Simulation summary

Formula & Symmetry & System & Functional & Calculated band gap [eV] & experimental value \\
\hline
LiBaAs & P-6m2 & - & GGA-PBEsol & 0.53 & - \\
alpha-tin & Fd-3m & +2.25% biaxial strain in the (110) plane, other dimensions held & r²SCAN & 0.00 & unstrained Sn (α, Fd-3m): band gap = 0.0 eV (0 K) \\
Cd2TeS & Cm & - & HSE06@PBE & 1.27 & - \\
KF & Fm-3m & +3% biaxial strain in the (001) plane & GGA-PBEsol & 5.85 & unstrained KF (rock-salt, Fm-3m): band gap = 11.0 eV (approximate) \\
trigonal ScGaN2 & P3m1 & +2% biaxial strain in the (0001) plane & r²SCAN & 2.12 & - \\
TlH3 & Pm-3m & - & LDA & 0.00 & - \\
cubic zinc telluride & F-43m & - & HSE06@PBE & 2.20 & band gap = 2.39 eV (2 K) \\
vacancy-ordered double perovskite Rb2SnCl6 & Fm-3m & at 1.5 GPa & GW (G₀W₀@PBE) & 4.85 & Rb2SnCl6 (Fm-3m) at ambient pressure: optical gap = 4.42 eV (powder, diffuse reflectance) \\
cubic TiNi2Pt & Fm-3m & - & RPBE & 0.00 & - \\
tetragonal Li2BrCl & P4/mmm & - & PBE0@PBE & 7.69 & - \\
w-boron nitride & P6_3mc & - & SCAN & 5.72 & BN (hexagonal, P63/mmc): band gap = 5.97 eV (single crystal) \\
rhombohedral RuMo & R-3m & on the lattice of RuRh & r²SCAN & 0.00 & unstrained Mo0.5Ru0.5 (alloy): band gap = 0 eV (a metal, no gap) \\
wurtzite aluminum nitride & P6_3mc & +3% uniaxial strain along [11-20] & GW (G₀W₀@PBE) & 5.53 & unstrained AlN (wurtzite, P63mc): band gap = 6.2 eV (300 K, direct) \\
trigonal GaAlN2 & P3m1 & - & GW (G₀W₀@PBE) & 4.31 & - \\
C15 ZrW2 & - & - & GGA-PBE & 0.00 & band gap = 0 eV (a metal, no gap) \\
MgO & Fm-3m & - & GW (G₀W₀@PBE) & 7.22 & band gap = 7.8 eV (rock-salt, approximate) \\
trigonal CaAlSiH & P3m1 & on the lattice of SrAlSiH & HSE06@PBE & 0.89 & - \\
trigonal BaMg2Sb2 & P-3m1 & - & HSE06@PBE & 1.40 & - \\
trigonal Hf2WCN2 & P3m1 & on the lattice of Nb2WCN2 & GGA-PBE & 0.00 & - \\
B4PN3 & Cm & - & GGA-PBEsol & 1.06 & - \\
cubic cesium hexafluorosilicate & Fm-3m & - & r²SCAN & 8.13 & - \\
CuAu-ordered Ga2PAs & - & -3% biaxial strain in the (001) plane & GW (G₀W₀@PBE) & 1.38 & unstrained Ga2PAs (alloy, F-43m): band gap = 2.0 eV (300 K) \\
orthorhombic ZrHf3C4 & Pmmm & - & LDA (VWN) & 0.00 & - \\
cristobalite-type boron phosphate & I-4 & +2% biaxial strain in the (100) plane & HSE06@PBE & 9.30 & - \\